- CaTe2 [Pa-3]: HSE06 calculated smallest direct gap 2.64 eV
- tetragonal BaPd$_{2}$P$_{2}$ [I4/mmm]: r²SCAN bulk modulus B 102 GPa
- triclinic KBa$_{2}$CaHf$_{3}$TaO$_{12}$ [P1]: HSE06 calculated smallest direct gap 4.50 eV
- orthorhombic AgNiCoO$_{4}$ [Pnma]: r²SCAN mean atomic volume 10.1 Å3/atom
- monoclinic Cu$_{3}$O$_{2}$(BO$_{3}$) [P2$_{1}$/c]: r2SCAN+U density ρ 5.19 g/cc, decomposition energy (negative if stable) 46 meV per atom
- trigonal Ce$_{2}$O$_{2}$Se [P$\bar{3}$m1]: the Hubbard-I limit (on PBEsol, with multiplets scaled to measurement) f-ion valence in the Hubbard-I approximation 3, energy cost of promoting an electron from the occupied bands into the f states within Hubbard-I 6.4 eV
- hexagonal NbSn [P6/mmm], spin-orbit: if heavy: the bands' velocities (r2SCAN, with PBEsol's spin-orbit correction) plasma frequency (r2SCAN, with any SOC correction) 3.21 eV
- rhombohedral LiAsSe$_{2}$ [R$\bar{3}$m]: HSE06 calculated smallest direct gap 1.68 eV; vs experiment: LiAsSe2 (Cc): band gap = 1.11 eV (powder)